How well do first-principles methods describe NaHoGeO4 (Pnma)?

Volume
- calculated, r²SCAN: 13.65 Å³/atom
- lab: 13.85 Å³/atom (diffraction)